When Al$_{6}$CrMo$_{2}$Si$_{2}$V (P1) is calculated with r2SCAN meta-GGA, the shear modulus is 80 GPa and the modulus of elasticity in tension is 198 GPa.
When As$_{2}$NiPr (P4/nmm) is calculated with DFT (PBEsol), the shear modulus is 40 GPa and the modulus of elasticity in tension is 105 GPa.
We ran r2SCAN meta-GGA on Ni$_{2}$Si$_{3}$Zr$_{3}$ (Pnma) and found that its shear modulus is 73 GPa and its modulus of elasticity in tension is 187 GPa.
When Si4O7 (C2/c) is calculated with r2SCAN meta-GGA, the shear modulus is 75 GPa and the modulus of elasticity in tension is 186 GPa.
When CeO$_{6}$OsRa$_{2}$ (Fm-3m) is calculated with r2SCAN+U, the shear modulus is 65 GPa and the modulus of elasticity in tension is 170 GPa.
When C15 Co$_{2}$Nb is calculated with r2SCAN meta-GGA, the shear modulus is 87 GPa and the modulus of elasticity in tension is 230 GPa. Experimentally, Co2Nb (Fd-3m) has a Young's modulus of 290 GPa (nanoindentation).
We ran r2SCAN meta-GGA on HfN$_{3}$Ta (Pnma) and found that its shear modulus is 155 GPa and its modulus of elasticity in tension is 395 GPa.
We ran r2SCAN meta-GGA on TiNi3Al2 (P-3m1) and found that its shear modulus is 82 GPa and its modulus of elasticity in tension is 213 GPa.
We ran r2SCAN+U on Ca$_{2}$MnMoO$_{6}$ (P2$_{1}$/c) and found that its shear modulus is 69 GPa and its modulus of elasticity in tension is 179 GPa.
When C$_{2}$Hf$_{3}$SbSn (R3m) is calculated with r2SCAN meta-GGA, the shear modulus is 29 GPa and the modulus of elasticity in tension is 74 GPa.
We ran r2SCAN meta-GGA on Mn$_{2}$N$_{9}$Ti$_{7}$ (Fm-3m) and found that its shear modulus is 156 GPa and its modulus of elasticity in tension is 387 GPa.
When InNi$_{4}$Sn$_{3}$ (Pmmn) is calculated with r2SCAN meta-GGA, the shear modulus is 46 GPa and the modulus of elasticity in tension is 122 GPa.
When AlBeGaO$_{4}$ (Pnma) is calculated with r2SCAN meta-GGA, the shear modulus is 139 GPa and the modulus of elasticity in tension is 348 GPa.
When Ge$_{2}$ScTc$_{4}$ (Pnnm) is calculated with DFT (PBEsol), the shear modulus is 46 GPa and the modulus of elasticity in tension is 129 GPa.
When Ba3PtZrSe2S4 (P21/c) is calculated with r2SCAN meta-GGA, the shear modulus is 23 GPa and the modulus of elasticity in tension is 57 GPa.
We ran r2SCAN meta-GGA on CsCl-type LaZn and found that its shear modulus is 27 GPa and its modulus of elasticity in tension is 69 GPa.